[MS-PBEl] cubic Co2 Np1 (space group No. 227): magnetization M = 0.60 Bohr magnetons per atom
[PET-OMat-S (machine-learned potential)] rock-salt ZnTe: V/N = 24.2 A^3/atom [lab value: ZnTe (F-43m): volume = 28.22 Å³/atom (diffraction)]
[r2SCAN meta-GGA] Pd5SnAs2 (space group Immm), on the lattice of Ni5SnAs2: mean distance to the closest neighbouring atom = 2.328 Å, mean first-shell distance ⟨R⟩ for the Pd site = 2.577 Å
[r2SCAN meta-GGA] tetragonal Nb2 Ru1 (space group No. 140): theoretical density = 9.208 g/cm3, mean distance to the closest neighbouring atom = 2.689 Å, unit-cell edge length a = 6.183 Å, lattice parameter c = 5.413 Å, average nearest-neighbor distance at the 10-coordinate Ru site = 2.692 Å
[HSE06+D3] SnPt2O6 (space group C2/m), +3% shear strain between [001] and [010]: computed smallest valence-to-conduction band gap at the same k-point = 3.561 eV, strain energy = 2.276 meV atom⁻¹, shear stress component = 1.956 GPa
[PET-OMat-S (machine-learned potential)] cubic Br6 Rb2 Zr1 (space group No. 225): heat of formation = -1.78 eV per atom
[DFT (PBEsol)] Mg2TiSiN4 (space group Pm): computed VBM–CBM gap = 2.85 eV
[r2SCAN meta-GGA] monoclinic Pb2 Se1 Sn2 Te3 (space group No. 12): heat of formation = -0.41 eV per atom
[HSE06 hybrid DFT] chalcopyrite CuBSe2 (space group No. 122), -1.5% (001) biaxial strain: V/N = 16.7 A^3/atom
[TPSS] monoclinic Ge1 Mg2 O4 (space group No. 12), keeping the Mg2SnO4 lattice (remark: doubtful: a control may not isolate what it is meant to, or may not be quite as described): computed VBM–CBM gap = 2.65 eV [lab value: Ge1 Mg2 O4 (spinel, Fd-3m): optical gap = 5.1 eV (film, spectroscopic ellipsometry)]
[DFT (PBEsol)] orthorhombic Ca2 Cl3 Cs2 F1 H2 (space group No. 63): directionally averaged hole effective mass (harmonic mean) = 1.505 m_e, Hill shear modulus = 18.04 GPa, Young's modulus E in the Hill approximation = 44.91 GPa, maximum zone-centre vibrational frequency of the computational cell = 1240 1/cm, configurational energy (Fmmm ordering taken as zero) = -0.168 meV atom⁻¹, isotropic Poisson ratio (VRH) = 0.244
[PET-OMat-S (machine-learned potential)] tetragonal As5 Ga1 Sb4 (space group No. 82): heat of formation = 0.12 eV per atom
[AM05] tetragonal Ni2 Pt5 (space group No. 139), ε_[110] = +1.5%, uniaxial: N(E) within ~0.2 eV of EF = 1.772 states/eV per atom, DOS spin polarization near EF = -15.76 %, max. atomic spin moment ms = 0.571 μB
[MS-B86bl] beta-CoB4O7, spin polarization neglected (remark: doubtful: it includes the strain energy of another functional's geometry): ΔE vs. the FM-initialized calculation = 1208 meV per Co atom
[DFT (PBEsol)] monoclinic Ge4 Pd3 Pt1 (space group No. 6), sheared by +1.12% between the [100] and [010] axes: N(E) within ~0.2 eV of EF = 0.257 states/eV per atom, strain energy = 0.499 meV atom⁻¹, shear stress component = 0.895 GPa
[PET-OMat-S (machine-learned potential)] trigonal Al2 B2 Cr1 Nb3 (space group No. 156): heat of formation = -0.31 eV per atom
[TASK] orthorhombic Cs1 Hg1 Se3 Y1 (space group No. 63): effective mass of electrons = 0.39 m_e
[PET-MAD-S 1.6 (machine-learned potential)] Ba2Sr2Zn (space group I4/mmm), +2.25% uniaxial strain along [100]: V/N = 48.7 A^3/atom
[rMS-RPBEl] tetragonal Al5 Fe1 Hf1 (space group No. 123), -1.2% (110) biaxial strain (remark: doubtful: the average over energy may be far from the value at the Fermi level itself, and can even change the other way): N(E) within ~0.2 eV of EF = 0.393 states/eV per atom
[r2SCAN meta-GGA] orthorhombic ordered Ru2Si0.5Ge0.5 (space group No. 26): N(E) within ~0.4 eV of EF = 0.790 states/eV per atom, Hill shear modulus = 102.3 GPa, Young's modulus E in the Hill approximation = 271.9 GPa, isotropic Poisson ratio (VRH) = 0.329, polycrystalline longitudinal elastic wave velocity vl = 6.196 km s⁻¹, transverse sound velocity vt of the polycrystalline aggregate = 3.128 km s⁻¹
[MACE-MPA-0 (machine-learned potential)] trigonal C1 Ge2 Si5 (space group No. 156): V/N = 18.5 A^3/atom
[SevenNet-0 (machine-learned potential)] MgCrMn2B4 (space group Pmmm): incompressibility = 233 GPa
[HSE06 hybrid DFT] triclinic Al1 Ca2 Cr1 F10 (space group No. 2), under 3 GPa pressure: V/N = 13.1 A^3/atom
[SG4] MgHfBi (space group P4/nmm) (remark: without LO-TO splitting): highest optical phonon frequency at Γ = 232 1/cm